First-principles data

Crystal; Space group; Case; Method; Result; measured
KNaH2; R-3m; -; the Bethe-Salpeter equation (on r2SCAN's bands); "binding energy of the lowest singlet exciton by the Bethe-Salpeter equation 1.111 eV; height of the first bright exciton above the lowest singlet 0.000 meV; separation of the lowest singlet from the first that isn't dark 0.000 meV; total oscillator strength of the first bright exciton 11.32 per nm³; best-polarised oscillator strength of the first bright exciton 17.0 per nm³; height of the lowest singlet exciton above the lowest triplet 393.2 meV"; -
ZnIr2S4; Fd-3m, No. 227; -; DFT-HSE06; calculated band gap 2.1 eV; -
PbReO4I; P3m1, No. 156; -; DFT-HSE06; calculated band gap 2.7 eV; -
Li3CuS2; Ibam, No. 72; -; the Bethe-Salpeter equation (on r2SCAN's bands); "binding energy of the lowest singlet exciton by the Bethe-Salpeter equation 0.213 eV; separation of the lowest singlet from the first that isn't dark 0.000 meV; height of the lowest singlet exciton above the lowest triplet 17.9 meV"; -
NaLi3MoO5; Cc, No. 9; -; r2SCAN+rVV10; "density 3.64 g/cm³; cohesive energy 4.85 eV/atom"; -
BaPtP; P213; -; DFT-PBEsol; volume 23 Å³/atom; -
chalcopyrite ZnSiAs2; -; carriers: both; a calculation of masses (PBEsol's bands fitted to HSE06's, with spin-orbit coupling); "electron mass in HSE06, in the lightest direction 0.28 mₑ; electron mass in HSE06, in the heaviest direction 0.55 mₑ; density-of-states mass of the electrons in HSE06 0.53 mₑ; assured density-of-states mass of the electrons in HSE06 0.42 mₑ; complexity factor of the electrons in HSE06 1.9; assured complexity factor of the electrons in HSE06 1.3"; -
MgAg8Sb; P4/m, No. 83; -; DFT-r2SCAN; formation energy 0.0 eV/atom; -
VPt8; I4/mmm, No. 139; -; r2SCAN, from the optical spectrum; plasma energy of the free electrons 5.39 eV; -
Ni3CoO4; R-3m, No. 166; -; derived from harmonic phonons (r2SCAN+U, with PBEsol+U's Born charges); harmonic heat capacity per volume at 298 K by r2SCAN+U 3.63 MJ/(m³·K); -
ScPd3Ag; Cm, No. 8; -; DFT-PBEsol; volume 16 Å³/atom; -
Cs2Hg3Ge2S8; P-1, No. 2; -; r2SCAN+rVV10; electron effective mass 0.36 m_e; -
KBi2; Fd-3m, No. 227; -; linear response in PBEsol; electron-phonon coupling λ 0.85; electron–phonon coupling constant 0.774 (by McMillan's formula, inverted McMillan formula from Tc and the Debye temperature)
Cd2ScSbO6; R-3, No. 148; -; DFT-HSE06; "calculated least direct gap 3.68 eV; density 6.70 g/cm³"; -
YAgS2; Pnma, No. 62; -; DFT-r2SCAN; calculated Kane energy of the transition across the least direct gap 1.05 eV; -
Bi2CdHfO6; Pc, No. 7; -; DFT-HSE06; magnetic moment 0.0 μB/atom; -